First-principles data

Within HSE06, MgSe2Sn in Pnma is found to have a computed smallest direct band-gap energy Eg,dir of 2.44 eV and a computed SOC-corrected band gap of 2.38 eV.
Within HSE06, pyrochlore Lu2O7V2 is found to have a computed smallest direct band-gap energy Eg,dir of 2.47 eV.
Within HSE06, ordered Mg0.5Zn0.5Te in I-42d is found to have a computed smallest direct band-gap energy Eg,dir of 2.79 eV and a computed SOC-corrected band gap of 2.50 eV.
Within HSE06, GaAlO3 in P21/c is found to have a computed smallest direct band-gap energy Eg,dir of 6.05 eV, a crystallographic density Dx of 5.31 g cm⁻³ and a decomposition energy (negative if stable) of 27 meV/atom. Measurements on GaAlO3 (alloy, R-3c) find a band gap of 6.45 eV (film, XPS energy-loss onset).
Nd2O5Re in I4/m was studied in HSE06 (remark: 4f levels left out), where its computed smallest direct band-gap energy Eg,dir equals 2.11 eV and its computed SOC-corrected band gap equals 1.96 eV.
AgAlLaO6Ta in F-43m was studied in HSE06, where its computed smallest direct band-gap energy Eg,dir equals 4.69 eV, its computed SOC-corrected band gap equals 4.17 eV, its crystallographic density Dx equals 7.91 g cm⁻³ and its decomposition energy (negative if stable) equals 104 meV/atom.
Within HSE06, Ga3AlN4 in Cmc21 is found to have a computed smallest direct band-gap energy Eg,dir of 3.77 eV, a crystallographic density Dx of 5.45 g cm⁻³ and a decomposition energy (negative if stable) of 3 meV/atom. As measured, Ga3AlN4 (alloy, P63mc) has a band gap of 3.95 eV (film, 106 nm, 300 K, spectroscopic ellipsometry).
Within HSE06, La2O4Sr in Pnma is found to have a computed smallest direct band-gap energy Eg,dir of 4.75 eV and a computed SOC-corrected band gap of 4.66 eV.
Within HSE06, gallium antimonate in P2_1/c is found to have a computed smallest direct band-gap energy Eg,dir of 3.16 eV and a computed SOC-corrected band gap of 3.16 eV.
Cl5OTe7W in Pcca was studied in HSE06, where its computed smallest direct band-gap energy Eg,dir equals 1.36 eV.
Ba4GeTe2 in I-42d was studied in HSE06, where its computed smallest direct band-gap energy Eg,dir equals 1.01 eV and its computed SOC-corrected band gap equals 0.95 eV.
Ca2NiV2O9 in P-1 was studied in r2SCAN+U, where its computed smallest direct band-gap energy Eg,dir equals 0.35 eV.
Within HSE06, Al2Se5Zn2 in C2 is found to have a computed smallest direct band-gap energy Eg,dir of 2.95 eV.
Al3SSe2 in C2/m was studied in HSE06, where its computed smallest direct band-gap energy Eg,dir equals 2.67 eV, its computed SOC-corrected band gap equals 2.51 eV, its crystallographic density Dx equals 2.79 g cm⁻³ and its decomposition energy (negative if stable) equals 9 meV/atom.
F2HY in P2_1/m was studied in HSE06, where its computed smallest direct band-gap energy Eg,dir equals 5.54 eV and its crystallographic density Dx equals 4.62 g cm⁻³.
Within HSE06, Na8O6U in R-3 is found to have a computed smallest direct band-gap energy Eg,dir of 1.24 eV.
RbK2Ta(O2)4 in I-42m was studied in HSE06, where its computed smallest direct band-gap energy Eg,dir equals 5.62 eV.
F3Pb in Cmme was studied in r2SCAN+rVV10, where its computed smallest direct band-gap energy Eg,dir equals 2.46 eV and its computed SOC-corrected band gap equals 2.16 eV.
LuO6TlZr2 in R-3 was studied in r2SCAN, where its computed smallest direct band-gap energy Eg,dir equals 4.44 eV.
Within r2SCAN, BrF2In in C222_1 is found to have a computed smallest direct band-gap energy Eg,dir of 2.19 eV.
Within HSE06, Ba3BrCa4ClH12 in I4mm is found to have a computed smallest direct band-gap energy Eg,dir of 2.06 eV and a computed SOC-corrected band gap of 1.35 eV.
Within HSE06, Lu3O7Ta in P2_1/c is found to have a computed smallest direct band-gap energy Eg,dir of 5.36 eV.
Within HSE06, HgO7Zn6 in P2_1 is found to have a computed smallest direct band-gap energy Eg,dir of 1.72 eV, a crystallographic density Dx of 6.63 g cm⁻³ and a decomposition energy (negative if stable) of 35 meV/atom.
Al3As4RbSn in P3m1 was studied in HSE06, where its computed smallest direct band-gap energy Eg,dir equals 1.62 eV.
Within HSE06, F10MoTe in P2_1 is found to have a computed smallest direct band-gap energy Eg,dir of 3.42 eV.
Within HSE06, MgCO3 in Pnma is found to have a computed smallest direct band-gap energy Eg,dir of 6.76 eV.
Be3N3Sc in P6_3/mmc was studied in HSE06, where its computed smallest direct band-gap energy Eg,dir equals 3.63 eV.
Within HSE06, SbTeF7 in P1 is found to have a computed smallest direct band-gap energy Eg,dir of 5.55 eV and a computed SOC-corrected band gap of 5.14 eV.
Within HSE06, Ag2SiSe3 in Imm2 is found to have a computed smallest direct band-gap energy Eg,dir of 0.68 eV and a computed SOC-corrected band gap of 0.59 eV.
Within HSE06, InLiSe in R-3m is found to have a computed smallest direct band-gap energy Eg,dir of 1.16 eV and a computed SOC-corrected band gap of 0.63 eV.
Within r2SCAN+U, MgNi2O4 in Imma is found to have a computed smallest direct band-gap energy Eg,dir of 1.66 eV.
Al2F2O4Si in Pnma was studied in HSE06, where its computed smallest direct band-gap energy Eg,dir equals 8.07 eV, its crystallographic density Dx equals 3.55 g cm⁻³ and its decomposition energy (negative if stable) equals -28 meV/atom. In the lab, it shows a density of 3.5 g/cm³ (topaz, natural mineral, specific gravity).